First-principles data

| compound | symmetry | system | method | remark | result | observed |
|---|---|---|---|---|---|---|
| pyrope (Mg3Al2Si3O12) | - | - | B3LYP | - | highest zone-centre mode frequency (LO/TO splitting included) 1058 cm⁻¹ | - |
| PtSe2 | #164 | - | B3LYP | it relaxed far from the starting structure; without LO-TO splitting | top zone-centre optical mode 231 cm⁻¹ | - |
| spinel Fe2GeO4 | - | - | DFT (PBEsol) | - | site-resolved spin magnetic moment of Fe 3.38 μ_B | ordered moment 4.05 μB (for Fe, the largest amplitude of a modulated moment, at 1.8 K, by neutron diffraction, on a powder) |
| HfAu | #129 | - | LAK | - | formation energy from the elements -0.52 eV per atom | - |
| C15 CeAl2 | - | - | MS2 | - | site-resolved spin magnetic moment of Ce 0.91 μ_B | ordered moment 0.63 μB (for Ce, average ordered moment, modulated structure) |
| orthorhombic LiGaS2 | - | - | DFT (PBE) | - | formation energy from the elements -1.03 eV per atom | - |
| K2PdSe10 | #55 | - | HSE06+D3 | - | theoretical bandgap energy 1.55 eV | - |
| alpha-SrSiO3 | #15 | - | LAK | - | unit cell dimension a 12.378 angstrom; lattice parameter b 7.173 angstrom; c-axis lattice parameter 10.943 angstrom; β angle 111.55 degrees | a = 12.305, b = 7.129, c = 10.861 Å (single crystal, single-crystal diffraction, on the paper's own axes) |
| CaF2 | #225 | - | vdW-DF2 | - | sound velocity, longitudinal 6.60 km/s; transverse sound velocity 3.58 km/s; Debye temperature θD 487 K | longitudinal speed of sound 6.68 km/s (fluorite, isotropic polycrystalline average), transverse speed of sound 3.67 km/s (295.5 K, Hill average of single-crystal constants), Debye temperature 508 K (calorimetric, low-temperature heat capacity) |
| Sc3CrO6 | R-3 | - | DFT (PBE) | - | highest zone-centre mode frequency (LO/TO splitting included) 692 cm⁻¹ | - |
| Fe3Al | #225 | - | vdW-DF-cx | - | average volume per atom 11.4 Å³/atom | - |
| Li2WO3(TeO3) | #14 | - | r²SCAN+D3 | - | theoretical Eg (direct) 4.01 eV | - |
| BiMg2VO6 | Pnma | - | PBE+U | - | theoretical Eg (direct) 3.32 eV | - |
| Na7Co2O6 | #15 | - | RPBE | - | formation energy from the elements -1.17 eV per atom | - |
| YB4 | P4/mbm | - | RPBE | - | unit cell dimension a 7.148 angstrom; c-axis lattice parameter 4.049 angstrom | a = 7.111, c = 4.017 Å |
| BaMnO3 | #186 | - | PBEsol, harmonic, on the crystal relaxed again in that | - | highest zone-centre mode frequency (LO/TO splitting included) 678 cm⁻¹ | - |
| BaHgS2 | #26 | based on the r²SCAN-rVV10 crystal structure | HISS | - | theoretical bandgap energy 2.32 eV | - |
| natisite-type Li2TiGeO5 | - | - | HSEsol | - | theoretical bandgap energy 5.62 eV | - |
| FeAl | #221 | - | r2SCAN meta-GGA | - | formation energy from the elements -0.20 eV per atom | formation enthalpy -50 kJ/mol (B2) |
| BaV2O5(SeO3) | Pnma | - | revPBE+D3 | - | formation energy from the elements -2.05 eV per atom | - |
| Heusler Pd2TiSn | #225 | - | DFT-LDA | - | unit cell dimension a 6.321 angstrom | a = 6.335 Å (cubic MnCu2Al-type full Heusler, 300 K, powder XRD) |
| orthorhombic LiInS2 | - | geometry: r2SCAN | r²SCAN0 | - | theoretical bandgap energy 4.27 eV | band gap 3.57 eV (298 K) |
| ferroelectric SrBi2Nb2O9 | - | - | optB88-vdW | - | average volume per atom 13.9 Å³/atom | volume 13.53 Å³/atom (diffraction) |
| NdB6 | Pm-3m | - | BEEF-vdW | - | average volume per atom 10.1 Å³/atom | volume 10.05 Å³/atom (diffraction) |